Compound; Symmetry; Method; Magnetic moment [μB/atom]; experimental value
tetragonal europium iron arsenide; #139; DFT (r2SCAN); 0.00; EuFe2As2 (Fmmm): saturation moment per atom 1.4 μB (in a saturating field, along c, 2 K, SQUID magnetometry)
La2CoGe2; C2/m; DFT (r2SCAN); 0.00; -
trigonal InTlRbCl6; #149; r2SCAN+rVV10; 0.00; -
BaAuVTe3; P21/m; r2SCAN+rVV10; 0.37; -
monoclinic UCuLi2Se4; #10; DFT (r2SCAN); 0.00; -
tetragonal Pu2Ce3O9; #119; DFT (r2SCAN); 0.71; -
monoclinic PtY2; #12; DFT (r2SCAN); 0.00; -
trigonal VNbCl6; #162; r2SCAN+U+rVV10; 0.25; -
monoclinic MnBiO4; #13; r2SCAN+U; 0.00; -
monoclinic PtCo; #8; DFT (r2SCAN); 1.21; PtCo (P4/mmm): saturation moment per atom 1.2 μB (magnetization)
orthorhombic ZnSc2La; #71; DFT (r2SCAN); 0.00; -
triclinic C10H8AgN2O10V4; #2; r2SCAN+rVV10; 0.03; -